Compound & Space group & System & observed & Theory & Remark & Result \\
\hline
BiSbTe3 & - & 2D sheet & - & PBE & - & VBM depth below vacuum 5.19 eV \\
LiPdGa2 & Fm-3m, No. 225 & +2.4% biaxial strain in (001), no Poisson relaxation & - & PBEsol & - & average nearest-neighbor distance 2.681 Å; shortest Pd–neighbor distance in the first coordination shell 2.681 Å; longest Pd–neighbour distance in the first coordination sphere 2.681 Å \\
hcp Ir & P63/mmc & at 20 GPa & Ir (Fm-3m) at ambient pressure: volume 14.15 Å³/atom (diffraction) & r2SCAN & - & average volume per atom 13.7 A^3/atom \\
Al2S2Se & - & sheet & - & PBEsol & - & calculated direct band gap 0.490 eV \\
Li4Fe3CoO8 & C2/m, No. 12 & - & - & r2SCAN & - & largest local magnetic moment (spin contribution) 4.120 Bohr magnetons \\
Bi2FeAlO6 & R3, No. 146 & - & - & r2SCAN & not the ground state & calculated bandgap 1.74 eV \\
SnSi2O6 & C222, No. 21 & +3% uniaxial deformation along [010], cell otherwise fixed & - & HSE06@PBE & - & calculated bandgap 5.01 eV \\
CdHgSSe & R3m, No. 160 & biaxial ε∥ = -1%, (0001) plane & - & PBEsol & - & softest optical mode frequency at q = 0 (negative if unstable) 28.05 cm⁻¹ \\
La3NbO7 & Cmcm, No. 63 & biaxial ε∥ = +1%, (001) plane & unstrained La3NbO7 (phase not stated): band gap 3.9 eV (powder) & PBE & - & calculated bandgap 2.98 eV \\
ZnCd2Hg3S3Te3 & Cm, No. 8 & biaxial ε∥ = +0.5%, (001) plane & - & LDA & - & strain energy Es 0.414 meV atom⁻¹; mean biaxial stress (tension positive) 0.471 GPa \\
Ga6AlAs6Sb & Cm & at 4 GPa & - & LDA & - & calculated bandgap 0.73 eV \\
HfMoN2 & P-3m1, No. 164 & - & - & PBE & - & enthalpy of formation -0.84 eV per atom \\